DFT results

ScZrNi2Sn2 (space group R3m) / r²SCAN+rVV10 / elongation of the equilibrium morphology: 1 / flatness of the Wulff construction: 1.05 / ⟨γ⟩_Wulff: 1.85 J/m^2 / energy of formation of a 5 nm nanocrystal: -0.433 eV/atom / degree of sphericity of the equilibrium crystal habit: 0.96
B2Ca3Pd7 (space group R-3m, rhombohedral) / r²SCAN / mass density: 7.41 g/cm³ / decomposition energy ΔEd (compound minus competing phases): 22 meV per atom / energy of cohesion: 4.60 eV/atom / D(EF): 0.19 per eV per atom
B6GaO18Sr6Y (space group R-3, rhombohedral), neutral O-site vacancy (VO), oxygen-rich environment / r²SCANh / formation energy: 6.10 eV
Tb5Te4Tl (space group I4/m, tetragonal), Cu at an interstitial site (Cu_i) / r²SCAN+rVV10 (remark: 4f moments left out) / binding energy (BE) of one additional Cu atom: -1.22 eV / volume change on inserting one Cu atom: 10.3 Å^3 / change in total cell magnetisation on addition of one copper atom: 0.00 μB
lead pyrotantalate (space group Cmc2_1, orthorhombic) / HSE / net magnetization: 0.00 Bohr magnetons per atom
Ti5GaSb2 (space group I4/mcm), (211) surface / r²SCAN / vacuum work function: 3.37 eV
C3Hf2Ta2 (space group C2/m, monoclinic) / r²SCAN / V/N: 13.3 Å³/atom
AlCo2Ge2 (space group P-3m1, trigonal) / r²SCAN / heat of formation: -0.18 eV/atom
AsNb3 (111) (space group Pm-3n, cubic) / r²SCAN / vacuum work function: 3.72 eV
Ca3Ga8Ni3 (100) (space group Immm, orthorhombic), NSP calculation / r²SCAN / E_surf: 1.12 J/m^2
CoO5RuSr (space group P2_1/c, monoclinic) / r²SCAN+U / heat of formation: -1.63 eV/atom
CaGeO5Zr (space group P-1, triclinic) / a hybrid's calculation of manganese's light (HSE06 ΔSCF on r²SCAN+U's structure, scaled to measurement) / Mn²⁺ photoluminescence (PL) energy: 2.003 eV
GeSc2Te (space group R-3m, rhombohedral) / r²SCAN / G: 45 GPa / modulus of elasticity: 113 GPa
BiInTe (space group Pnma, orthorhombic) / r²SCAN / VB1–VB2 splitting at the VBM: 0.64 eV
MgO8Sb4 (space group P-1, triclinic) / r²SCAN / optical dielectric constant calculated with r2SCAN: 5.45
AlCuSTe (space group Cc, monoclinic) / HSE06+D3 / V/N: 21.7 Å³/atom
Fe2Pt3 (space group Fdd2, orthorhombic) / r²SCAN / mass density: 16.00 g/cm³ / decomposition energy ΔEd (compound minus competing phases): 86 meV per atom / energy of cohesion: 5.51 eV/atom / D(EF): 0.65 per eV per atom
LiTeTl (space group P4/nmm, tetragonal) / r²SCAN+rVV10 / V/N: 28.3 Å³/atom
Li2MgPb (space group Fm-3m, cubic) / GGA-PBEsol / mass density: 5.33 g/cm³ / decomposition energy ΔEd (compound minus competing phases): 12 meV per atom / D(EF): 0.24 per eV per atom
CFNSSn (space group Pnma, orthorhombic), Ga at an interstitial site (Ga_i) / the study of a defect (r²SCAN+rVV10, against HSE06's band edges) / defect formation energy at mid-gap under the most favorable growth conditions: 2.94 eV / interstitial formation energy at mid-gap (elemental reference): 1.36 eV
GeIn2Li2Se6 (space group Cc, monoclinic) / r²SCAN / G: 15 GPa / modulus of elasticity: 38 GPa
Hf5N3Zr (110) (space group C2/m, monoclinic) / r²SCAN / E_surf: 2.37 J/m^2
BaCd7Cu16S32Sn8 (space group I-42m, tetragonal) / r²SCANh / calculated Eg: 1.00 eV
AZTS (space group I-42m, tetragonal) / r²SCAN+rVV10 / heat of formation: -0.47 eV/atom
α″-Fe8N / r²SCAN / V/N: 11.2 Å³/atom
BeCd8Se4Te12Zn7 (space group P1, triclinic) / HSEsol / calculated fundamental gap including spin–orbit effects: 1.53 eV / mass density: 5.79 g/cm³ / decomposition energy ΔEd (compound minus competing phases): 38 meV per atom
As3In4P (space group Pmm2, orthorhombic) / HSE06 with spin-orbit coupling / linear-in-k spin-splitting parameter of the conduction band edge from HSE06: 0.01 eV Å / Rashba character of the spin texture around the conduction band minimum in HSE06: 0.00 % / valley splitting energy at the top of the valence band with the HSE06 hybrid functional: 0.000 meV / HSE06 lowest direct band gap minus fundamental band gap, both including spin–orbit coupling: 0.00 eV
Ca4Fe2O7 (space group Cmce, orthorhombic) / r²SCAN / K0: 124 GPa
In3S6Sc (space group R3, rhombohedral) / r²SCAN / mass density: 4.38 g/cm³ / decomposition energy ΔEd (compound minus competing phases): 38 meV per atom / energy of cohesion: 3.98 eV/atom
CsSmTe3Zn (space group Cmcm, orthorhombic) / HSE (remark: 4f levels left out) / calculated Eg: 2.13 eV
Ag2HgSe4Sn (space group Pmn2_1, orthorhombic) / HSEsol / calculated minimum vertical gap between the valence and conduction bands: 0.38 eV / mass density: 6.50 g/cm³ / decomposition energy ΔEd (compound minus competing phases): -15 meV per atom; vs measured: density = 6.523 g/cm³ (orthorhombic, calculated from X-ray data)
Hf3Te (space group P4/nmm, tetragonal) / r²SCAN+rVV10 / K0: 60 GPa